Simulation summary

When the (10-10) surface of Mg3RhCu2 (P-3m1) (11.4 Å film) is calculated with DFT-PBEsol, the WF is 3.72 eV.
When neutral antimony on the gallium site (next to 1 P and 3 Sb) in ordered Ga₀.₆Al₀.₄P₀.₄Sb₀.₆ (#160) (supercell of 30 atoms) is calculated with r2SCAN+SOC (remark: doubtful: the average over energy may be far from the value at the Fermi level itself, and can even change the other way), the electronic density of states near the Fermi level (within about 0.4 eV) is 0.091 states/eV per atom.
We ran DFT-PBEsol on Pt₄TiPd₃Si₂Ge₂ (#107) and found that its formation enthalpy is -0.58 eV atom⁻¹.
When the (110) surface of Sr5Au4Ge (P4/mmm) (10.6 Å film) is calculated with DFT-HSE06, the computed bandgap energy is 0.00 eV.
We ran mBEEF on the (101) surface of Ti5WRu4 (P4/mmm) (9.0 Å film) and found that its WF is 3.65 eV.
We ran DFT (LDA) on a neutral silicon vacancy defect in RhPtSi (#216) (48-atom supercell, elemental reference states) and found that its formation energy is 5.11 eV.
When Zr₂Ti₃RuN₆ (010) (#12) (9.2 Å thin film) is calculated with DFT-HSE06, the electronic density of states near the Fermi level (within about 0.2 eV) is 0.312 states/eV per atom.
When a substitutional selenium impurity at the arsenic site (site 1 of 3) in Ga₇BAs₄Sb₄ (#38) (site fraction 1/8) is calculated with SevenNet-0 (machine-learned potential), the substitutional energy is -0.40 eV.
We ran DFT-r2SCAN on SrNiAl₂ (#63) and found that its electronic density of states near the Fermi level (within about 0.4 eV) is 0.478 states/eV per atom.
We ran DFT-HSE06 on β-MnO2 (P42/mnm) and found that its largest local spin magnetic moment μ_spin is 2.540 Bohr magnetons. Experiment gives it an ordered moment of 2.34 μB (rutile, for Mn, neutron scattering).
We ran DFT-r2SCAN on a neutral indium vacancy defect (site 1 of 5) in ordered In₀.₆₂₅Al₀.₃₇₅Sb (#8) (48-atom supercell, elemental reference states) and found that its formation energy is 2.64 eV.
When a substitutional rhodium impurity at the antimony site (3-fold site) in Sb₂AsS₂ (#12) (site fraction 1/12) is calculated with r2SCAN+D3(BJ), the length of lattice vector a is 10.64 Å, the b is 3.894 Å, the cell parameter along the c axis is 12.27 Å, the average of the 3 shortest interatomic distances from the doping site is 2.367 Å and the ΔV/V (per-atom volumes) is -3.307 %.
We ran DFT-HSE06 on a substitutional mercury impurity at the indium site (site 3 of 4) in In₄Ga₂AlP₇ (#160) (site fraction 1/12) and found that its substitutional energy is 1.79 eV.
When Ir4Sb4Te3S (R3) is calculated with DFT-r2SCAN, the electron band mass is 0.44 m_0.
When HfB (001) (#63) (11.2 Å thin film) is calculated with optB86b-vdW (remark: doubtful: it includes the strain energy of another functional's geometry), the surface energy is 3.04 J m⁻².
When W₂RuPt (100) (#139) (5.8 Å thin film) is calculated with DFT-r2SCAN, the average nearest-neighbor distance ⟨dNN⟩ is 2.692 Å, the slab thickness between the outermost nuclei is 3.750 Å and the smallest interatomic separation is 2.681 Å.
We ran DFT (LDA) on a neutral S vacancy (site 1 of 3) in Pb4S3Se (P2/m) (32-atom cell, from the pure elements) (remark: doubtful: it includes the strain energy of another functional's geometry) and found that its formation energy is 2.46 eV.
When a thin film exposing the (110) face of MgYPt₂ (film thickness ~7 Å) is calculated with HSE03+SOC (remark: doubtful), the electronic density of states near the Fermi level (within about 0.2 eV) is 0.281 states/eV per atom.
When CaZrP (100) (#129) (18.5 Å thin film) is calculated with DFT-PBEsol, the computed bandgap energy is 0.00 eV.
We ran PET-OMat-S+D3(BJ) (machine-learned potential) on a sheet of WMoSSe3 (P21/m) (1 layer) and found that its cleaving energy is 0.54 J m⁻².
We ran TPSS on K₂PtIBr₃ (#38) (remark: doubtful) and found that its direction-averaged hole mass mh (harmonic mean) is 2.325 m_0.
When a 2D form of ordered In₀.₅Ga₀.₅Te (#156) (2 ML) is calculated with r2SCAN+rVV10 (remark: doubtful), the ionisation energy is 5.16 eV.
When a substitutional zinc impurity at the platinum site in Mg₆Rh₂Pt (#164) (site fraction 1/4) is calculated with DFT-r2SCAN, the length of lattice vector a is 4.525 Å, the cell parameter along the c axis is 8.497 Å, the average of the 8 shortest interatomic distances from the doping site is 2.738 Å and the ΔV/V (per-atom volumes) is 0.525 %.
We ran DFT-PBEsol on a substitutional rhodium impurity at the molybdenum site in tetragonal SrMoO₄ (25% Rh-doped) and found that its total spin magnetic moment of the cell is 1 Bohr magnetons and its largest local spin magnetic moment μ_spin is 0.359 Bohr magnetons.